AlCuGaTi6 (P-6, no. 174) by PET-MAD-S 1.6 (machine-learned potential) => V/N 16 Å³ per atom
Sn2Te (P21/m, no. 11) by rVV10 => V/N 38 Å³ per atom
B6CrHf2 (P6/mmm, no. 191) by SevenNet-0 (machine-learned potential) => V/N 9 Å³ per atom
CdPb2Se3 (Immm, no. 71) by PET-MAD-S 1.6 (machine-learned potential) => V/N 27 Å³ per atom
C4TaTiWZr (Cm, no. 8) by HSE => V/N 11 Å³ per atom
Cu3LiSe4Zr (P-43m, no. 215) by TM => V/N 21 Å³ per atom
ordered WSTe0.75Se0.25 (Cm, no. 8) by PET-MAD-S 1.6+D3(BJ) (machine-learned potential) => V/N 21 Å³ per atom
AuCuIn6Pd8 (I4/mmm, no. 139) by r²SCAN => V/N 17 Å³ per atom
CuRhSi2Zr (I-4m2, no. 119) by r2SCAN+SOC => V/N 15 Å³ per atom
GeHfO8SiSn (Imm2, no. 44) by LAK => V/N 11 Å³ per atom
Nb2Ru3Ti (P-3m1, no. 164) by GGA-PBEsol => V/N 15 Å³ per atom
CsLi3Ta4S12 (Im-3) by HSE => V/N 20 Å³ per atom
tetragonal tin monoxide by r2SCAN+D3(BJ) => V/N 17 Å³ per atom [measured: volume 17.46 Å³/atom (diffraction)]
BaCrO4Sr (P21/m, no. 11) by r2SCAN+rVV10 => V/N 17 Å³ per atom
AgAu3Cu2 (P4/mmm, no. 123) by GGA-PBEsol => V/N 15 Å³ per atom
monoclinic Co2NiSe4 (C2/m, no. 12) by r²SCAN => V/N 16 Å³ per atom
CuPt5W4 (P4/mmm, no. 123) by r²SCAN => V/N 15 Å³ per atom
MgY2Sc (P4/mmm) by GGA-PBEsol => V/N 27 Å³ per atom
AuHf2Pt (P21/m, no. 11) by r²SCAN => V/N 19 Å³ per atom
AgSbHF5 (I4mm) by r²SCAN => V/N 18 Å³ per atom
Ge4NbTi2Zr3 (Amm2, no. 38) by r²SCAN => V/N 18 Å³ per atom
RuP (C2/m) by PET-OMat-S (machine-learned potential) => V/N 14 Å³ per atom
AlAsGa3NP2 (Pm, no. 6) by GGA-PBEsol => V/N 18 Å³ per atom
Fe13GaIn2 (Amm2, no. 38) by GGA-PBEsol => V/N 12 Å³ per atom
Ag2CuLiSe4Zr (P-42m, no. 111) by r²SCAN => V/N 25 Å³ per atom
GaRuSr (P4/nmm, no. 129) by MACE-MPA-0 (machine-learned potential) => V/N 25 Å³ per atom
BaP2Sb (C2/m, no. 12) by MACE-MPA-0 (machine-learned potential) => V/N 28 Å³ per atom
ordered LaScHf0.5Zr0.5Pt2 (C222, no. 21) by HSE => V/N 23 Å³ per atom
AsGa3NSb (Imm2, no. 44) by r2SCAN+SOC => V/N 20 Å³ per atom
scandium arsenide (Cmcm, no. 63) by PET-MAD-S 1.6 (machine-learned potential) => V/N 21 Å³ per atom [measured: ScAs (Fm-3m): volume 20.39 Å³/atom (diffraction)]
ordered CdS0.4Se0.6 (R3m, no. 160) by Stillinger-Weber (force field) => V/N 27 Å³ per atom
Ag6AsO8Sb (P23, no. 195) by vdW-DF3-opt1 => V/N 15 Å³ per atom